First-principles data

ThZn₄ intermetallic (space group I4/mmm), (001) facet, Zn-terminated, with 2 Zn beneath
functional: r²SCAN
vacuum work function: 4.17 eV

cubic perovskite O₃RuSr, (100) facet, RuO₂-terminated, with SrO beneath
functional: r²SCAN
vacuum work function: 5.16 eV
experiment: O3RuSr (Pnma): work function 4.95 eV

Mn₂CoGa intermetallic (space group Imm2), (101) facet, terminated by half a layer of Mn, with Mn and Ga beneath
functional: r²SCAN
vacuum work function: 3.93 eV

iridium oxide (IrO₃) (space group P6₃22), (10-11) facet, O-terminated, with O, O and Ir beneath
functional: r²SCAN
vacuum work function: 7.29 eV

Hf3TaC4 (space group R-3m), (01-12) surface, ending in half a plane of Hf over 2 C
functional: r²SCAN
vacuum work function: 2.49 eV

molybdenum manganese boride (Mo₂MnB₂) (space group P4/mbm), (201) facet, B-terminated, with Mo beneath
functional: r²SCAN
vacuum work function: 4.62 eV

mu-Nb₇Ni₆, (10-11) facet, Nb-terminated, with Ni beneath
functional: r²SCAN
vacuum work function: 4.29 eV

1T-Se₂V (space group P-3m1), (01-13) facet, Se-terminated, with V beneath
functional: r2SCAN+rVV10
vacuum work function: 5.54 eV
experiment: Se2V (P-3m1): work function 5 eV (film, 1 layer, 300 K, synchrotron photoemission)